Simulation summary

tetragonal InMg2Pt3 (P4/mmm, #123); DFT-PBEsol; cell volume per atom: 16.1 Å3/atom
NbTe2 (P-6m2); r²SCAN+D3(BJ); cell volume per atom: 26.6 Å3/atom [measured: NbTe2 (C2/m): volume = 26.20 Å³/atom (diffraction)]
monoclinic magnesium silicon nitride (Cm, #8); DFT-r2SCAN; cell volume per atom: 10.6 Å3/atom
orthorhombic Zn2CuLaSi (Imm2, #44); DFT-r2SCAN; cell volume per atom: 18.2 Å3/atom
cubic NbRuSrBaO6 (F-43m, #216), superlattice period 1 + 1; SevenNet-l3i5 (machine-learned potential); cell volume per atom: 13.5 Å3/atom
cubic RhCoCr4 (F-43m, #216), superlattice period 1 + 1; DFT-PBEsol; cell volume per atom: 11.5 Å3/atom
orthorhombic NiCoSi2 (Pmm2, #25), superlattice period 3 + 3; DFT-PBEsol; cell volume per atom: 11.1 Å3/atom
cubic PdLuLiGe (F-43m, #216); SevenNet-0 (machine-learned potential); cell volume per atom: 16.7 Å3/atom